At the r²SCAN level, CoSeS (P2_13, #198) shows a largest atom-resolved magnetic moment of 1.08 Bohr magnetons, a saturation magnetisation μ_0M_s of 0.25 T, a modulus of the electron spin polarization P(E_F) of 100 % and an energy advantage of parallel spin alignment over the best alternative arrangement of 84 meV per magnetic atom. At the r²SCAN+rVV10 level, marcasite-type osmium ditelluride shows a volume of 23 Å^3/atom. Experimentally, OsTe2 (Pa-3) has a volume of 21.81 Å³/atom (diffraction). According to HSE06, YCuS2 (Pnma, #62) has a calculated energy gap of 2.6 eV. At the DD-r²SCANH with spin-orbit coupling level, thorium diphosphate (R-3, #148) shows a minimum direct energy gap less the fundamental gap with the dielectric-dependent hybrid DD-r²SCANH of 0.00 eV. At the PBE level, CaCd2Sb2 (P-3m1, #164) shows a net spin moment of 0.0 Bohr magnetons per atom. At the r²SCAN level, Li3LuIn2Pb2 (Pmmm) shows a ΔE_f of -0.3 eV/atom. At the r²SCAN+rVV10 level, EuCuAs (P6_3/mmc, #194) shows a bulk modulus of 74 GPa. At the r²SCAN level, LaRhBiSb (P4/nmm, #129) shows a volume of 26 Å^3/atom. According to r²SCAN+rVV10, Hg3As2O6 (P-31m, #162) has a calculated energy gap of 1.4 eV. According to r²SCAN linear response, Monte Carlo, K2NiCoF6 (P4/mmm) has an antiferromagnetic ordering temperature T_N from linear-response exchange parameters of 243 K. According to r²SCAN, Ni3Se2S (Cm) has a largest atom-resolved magnetic moment of 0.58 Bohr magnetons, a saturation magnetisation μ_0M_s of 0.00 T, a modulus of the electron spin polarization P(E_F) of 0.0 % and an energy advantage of parallel spin alignment over the best alternative arrangement of -6 meV per magnetic atom. According to PBE, Li3Sc4Pd3 (P4/mmm) has a ΔE_f of -0.5 eV/atom.